Simulation summary

Calculations on N substituting for S (6-fold site) in CsFeS2 (space group Imm2) (1 in 16) with r2SCAN yield an a-axis lattice constant of 7.172 Å, a b-axis length of 11.95 Å, a c-axis lattice parameter of 5.413 Å, a ⟨d$_{NN}$⟩ (dopant site, 2-fold coordination) of 1.758 Å and a ΔV/V (per-atom volumes) of -2.129 %.
With PBEsol, we obtain for a (110) slab of tetragonal InN$_2$Y (space group #123) (9.5 Å thick film) (remark: doubtful) an electronic density of states near the Fermi level (within about 0.2 eV) of 0.053 states/eV per atom.
With SevenNet-l3i5+D3(BJ) (machine-learned potential), we obtain for bromine incorporated on the sulfur sublattice (site 3 of 4) in trigonal Ga$_3$InS$_4$ (space group #156) (on 1 of 16 sublattice sites) an energy of substitution of -0.27 eV.
With PBEsol, we obtain for defect chalcopyrite zinc indium selenide an a-axis lattice constant of 5.679 Å and a c-axis lattice parameter of 11.51 Å. In experiments on ZnIn2Se4 (I-4), a = 5.69, c = 11.4 Å (defect chalcopyrite, 298 K).
Calculations on orthorhombic CoFe$_3$NiPd (space group #38) with rev-vdW-DF2 yield an electronic density of states near the Fermi level (within about 0.2 eV) of 0.870 states/eV per atom, a spin polarisation in the vicinity of the Fermi level of -50.75 % and a maximum atom-resolved spin moment of 2.726 Bohr magnetons.
Calculations on Y3InAlN5 (space group Imm2) with HSE06 yield a theoretical energy gap of 1.98 eV.
With r2SCAN, we obtain for a (10-10) slab of 2H-GeSi (slab thickness 10.3 Å, H-passivated) a theoretical energy gap of 1.07 eV. Experimentally, Si0.5Ge0.5 (alloy, amorphous) has an optical gap of 1.43 eV (film, hydrogenated a-Si,Ge:H, about 50 at.% Ge, magnetron sputtered, Tauc plot).
Calculations on Cl substituting for C in TaVC (space group P3m1) (1 in 9) with PBE yield an a-axis lattice constant of 3.060 Å, a c-axis lattice parameter of 4.747 Å, a ⟨d$_{NN}$⟩ (dopant site, 6-fold coordination) of 2.302 Å and a ΔV/V (per-atom volumes) of 2.636 %.
Calculations on the (110) surface of NbMn2Al (space group Fm-3m) (4.2 Å film) with PBE yield an electronic density of states near the Fermi level (within about 0.2 eV) of 0.815 states/eV per atom, a spin polarisation in the vicinity of the Fermi level of -31.17 % and a maximum atom-resolved spin moment of 2.179 Bohr magnetons.
Calculations on orthorhombic CdPdTiZn (space group #25) with PET-MAD-S 1.6 (machine-learned potential) yield a formation energy from the elements of -0.23 eV per atom.
Calculations on bromine incorporated on the selenium sublattice in hexagonal Al$_2$SSe (space group #187) (on 1 of 8 sublattice sites) with PBE+D3 (remark: doubtful: the moment doesn't fit the electron count, so bands are partly filled on this k-mesh) yield a total magnetization of the cell of 0.797 Bohr magnetons and a maximum atom-resolved spin moment of 0.171 Bohr magnetons.
Calculations on the (311) surface of W (space group Im-3m) (3.8 Å film) with PBE yield a surface formation energy of 3.55 J/m². Experiment gives W (Im-3m) a mean surface energy of 2.9 J/m² (crystal-vapour).
With HSE06, we obtain for a freestanding sheet of S$_5$Se$_3$Sn$_4$ a theoretical energy gap of 1.74 eV.
Calculations on beryllium incorporated on the aluminum sublattice in CuPt-ordered AlAs$_2$Ga (on 1 of 7 sublattice sites) with PBE yield an a-axis lattice constant of 4.020 Å, a c-axis lattice parameter of 19.81 Å, a ⟨d$_{NN}$⟩ (dopant site, 4-fold coordination) of 2.293 Å and a ΔV/V (per-atom volumes) of -2.106 %.
Calculations on Y2Re4SiGeC2 (space group Amm2) with r2SCAN+rVV10 (remark: doubtful: it includes the strain energy of another functional's geometry) yield a mixing energy relative to YRe$_2$SiC and YRe$_2$GeC in the Cmcm structure of -1.127 meV/atom.
Calculations on Cu3TaSe2S2 (space group Cmm2) with PET-OMat-S+D3(BJ) (machine-learned potential) yield a formation energy from the elements of -0.52 eV per atom.
Calculations on orthorhombic GeO$_4$Sn (space group #18) with HSE06@PBE yield a theoretical energy gap of 2.64 eV.
With vdW-DF, we obtain for selenium incorporated on the nitrogen sublattice (site 6 of 8) in monoclinic N$_8$Si$_5$Sn (space group #6) (on 1 of 16 sublattice sites) a theoretical largest eigenvalue gap in the neighborhood of the Fermi level of 0.820 eV and a theoretical energy gap between occupied and unoccupied states of 0.079 eV.
Calculations on a (001) slab of cubic zirconium oxide sulfide (11.3 Å thick film) with HSE06@PBE yield a theoretical minimum direct band gap of 3.171 eV.
Calculations on TiS (space group P63/mmc) with PBE yield a volume per atom of 14.9 A^3/atom. Experimentally, it has a volume of 15.18 Å³/atom (diffraction).
With PBE, we obtain for a (100) slab of orthorhombic GePdPtSi (space group #31) (3.6 Å thick film) (remark: doubtful: it includes the strain energy of another functional's geometry) a surface formation energy of 1.04 J/m².
Calculations on a neutral phosphorus vacancy (site 2 of 2) in trigonal AsIn$_2$P (space group #156) (supercell size: 32 atoms) with PBE yield a theoretical energy gap between occupied and unoccupied states of 0.000 eV.
Calculations on rock-salt CsCl (space group Fm-3m) with MACE-MPA-0 (machine-learned potential) yield a volume per atom of 43.7 A^3/atom. In the lab, it shows a volume of 43.24 Å³/atom (diffraction).
Calculations on a neutral In interstitial in InGaS2 (space group P-3m1) (under +0.75% of biaxial strain in the (0001) plane, 32-atom cell, from the pure elements) with PBE+D4 (remark: doubtful: it includes the strain energy of another functional's geometry) yield an energy of formation of 1.59 eV.
Calculations on ilmenite potassium metaantimonate with PBEsol yield an a-axis lattice constant of 5.424 Å, a c-axis lattice parameter of 18.18 Å, a volumetric mass density of 4.492 g/cc, an average nearest-neighbour interatomic distance of 2.125 Å and a shortest interatomic distance d$_{min}$ of 2.013 Å. In experiments on KSbO3 (R-3), a = 5.361, c = 18.211 Å (diffraction).
Calculations on Pb substituting for Al (site 1 of 4) in TaTiAl8 (space group P2/m) (1 in 32) with PET-MAD-S 1.6 (machine-learned potential) yield an energy of substitution of 1.60 eV.
Calculations on a (101) slab of CuAl2-type NiTa$_2$ (space group #140) (9.6 Å thick film) with PBE yield an average nearest-neighbour interatomic distance of 2.544 Å, a film thickness t from the outermost nuclear positions of 7.974 Å and a shortest interatomic distance d$_{min}$ of 2.435 Å.
Calculations on a freestanding sheet of Hf$_4$S$_4$Se$_3$Te with PBEsol yield an ionization energy of 5.30 eV.
With PBE+D3(BJ), we obtain for nitrogen incorporated on the oxygen sublattice (site 2 of 3) in θ-aluminum(III) oxide (on 1 of 18 sublattice sites) (remark: doubtful: it includes the strain energy of another functional's geometry) an energy of substitution of 4.97 eV.
With PBEsol, we obtain for orthorhombic AgCo$_2$Ir (space group #47) a Poisson's ratio (Voigt–Reuss–Hill average) of 0.277, a longitudinal wave speed c$_L$ in a polycrystal of 4.829 km/s, a speed of sound (shear waves, polycrystal) of 2.682 km/s and a θ$_D$ from elastic constants of 377.4 K.
With PBEsol, we obtain for B substituting for Ga in wurtzite GaN (space group P63mc) (1 in 18) an a-axis lattice constant of 3.147 Å, a c-axis lattice parameter of 5.130 Å, a ⟨d$_{NN}$⟩ (dopant site, 4-fold coordination) of 1.654 Å and a ΔV/V (per-atom volumes) of -3.193 %.
With PET-OMAD-S (machine-learned potential), we obtain for monoclinic AsPSnZn (space group #9) a formation energy from the elements of -0.16 eV per atom.